DFT results

Compound; Symmetry; System; Functional; Remark; Result; measured
orthorhombic IrPb; Cmcm; -; r²SCAN+SOC; -; mean atomic volume 21.0 Å³ per atom; IrPb (P63/mmc): volume 19.21 Å³/atom (diffraction)
tetragonal FePdAs; P4/nmm; at the lattice parameters of FePdP; r²SCAN; -; "spectral reflectance at 589 nm 51.36 %; 589 nm refractive index 2.983; imaginary refractive index (589 nm) 2.944; 193 nm refractive index 2.042; imaginary refractive index (193 nm) 1.724"; -
rhombohedral Zr₂PtNiGe₂; R3m; -; GGA-PBEsol; -; bulk modulus B0 154 GPa; -
orthorhombic Sr₂Pd₃Ag₄; Fmmm; -; HSE12; -; DOS near EF (about ±0.2 eV) 0.208 states/eV per atom; -
orthorhombic ordered BaZn₀.₅Mg₀.₅; Imm2; -; r²SCAN; -; formation energy from the elements -0.08 eV per atom; -
cubic Laves phase HfNi₂; -; -; GGA-PBEsol; -; "Poisson's ratio (Hill) 0.296; speed of sound (longitudinal, polycrystalline) 5.111 km s⁻¹; polycrystalline transverse sound velocity 2.752 km s⁻¹; ΘD (elastic) 386.0 K"; -
LiAlSn2O6; Pmm2; -; r²SCAN; -; mean atomic volume 12.1 Å³ per atom; -
TaPd2Al; P63/mmc; -; GGA-PBEsol; -; DOS near EF (about ±0.2 eV) 0.604 states/eV per atom; -
tetragonal Ni₈Zn; I4/mmm; -; r²SCAN; -; calculated electronic band gap 0.00 eV; -
monoclinic Co₂PdCu₂; C2/m; moments aligned ↑↑↓; GGA-PBEsol; -; ⟨dNN⟩ 2.467 Å; -
Ru6In5P; Immm; -; r²SCAN; -; mean atomic volume 15.8 Å³ per atom; -
V2CoNiSi2; P-4m2; +1% biaxial strain in the (001) plane; optB88-vdW; doubtful; spin polarization P close to the Fermi level 41.49 %; -
Heusler HfNi₂Sn; -; -; r²SCAN; -; "DOS near EF (about ±0.2 eV) 0.494 states/eV per atom; Fermi velocity averaged over the Fermi surface 4.196 10⁵ m/s; Hill-averaged shear modulus GH 56.95 GPa; aggregate Young's modulus Y (VRH) 153.6 GPa; c11 212.5 GPa; c12 147.7 GPa"; -
hexagonal La₁₂PdAuIn₄; P6̄2m; -2.25% (0001) biaxial strain, out-of-plane dimension fixed; HSE06; -; "DOS near EF (about ±0.4 eV) 0.928 states/eV per atom; strain energy per atom 9.836 meV per atom; mean in-plane normal stress in the tension-positive convention -2.355 GPa"; -
VS; Pnma; -; GGA-PBEsol; -; DOS near EF (about ±0.2 eV) 0.907 states/eV per atom; -
trigonal Cs₂LiVI₆; P3̄m1; under uniaxial strain of +3% in the [0001] direction, other dimensions fixed; vdW-DF2; -; magnetization M 0.20 μB/atom; -
B5PAs3Sb; R3m; -; GGA-PBEsol; -; "polycrystalline transverse sound velocity 4.834 km s⁻¹; ΘD (elastic) 655.6 K"; -
LiNbPt2; P4/mmm; +1% biaxial strain in the (001) plane; SevenNet-0 (machine-learned potential); -; mean atomic volume 15.5 Å³ per atom; -
orthorhombic Fe₂CoPd; Cmmm; -; GGA-PBEsol; -; "unit-cell parameter a 5.575 Å; unit-cell edge length b 12.80 Å; lattice parameter c 2.715 Å; mass density 9.500 g/cm^3; ⟨dNN⟩ 2.428 Å; shortest Pd–neighbor distance in the first coordination shell 2.597 Å"; -
cubic Ba₃SiO; Pm3̄m; -; mBJ; -; calculated electronic band gap 0.00 eV; Ba3SiO (orthorhombic inverse perovskite, Pnma): band gap 0.62 eV (ceramic, 300 K, diffuse reflectance)
tetragonal Zr₃TaPt₄Pd₈; I4/mmm; -; PET-OMat-S (machine-learned potential); -; mean atomic volume 16.2 Å³ per atom; -
hexagonal Hf₂ReCo₃; P6₃/mmc; -; PET-OMat-S (machine-learned potential); -; formation energy from the elements -0.38 eV per atom; -
tetragonal CoAuCu₂In₈; I4/mmm; -; GGA-PBEsol; -; bulk modulus B0 79 GPa; -
monoclinic CH₇N₇O₄; Pc; +1.5% (001) biaxial strain, out-of-plane dimension fixed; B3LYP; -; calculated lowest direct band-gap energy E_dir 4.330 eV; -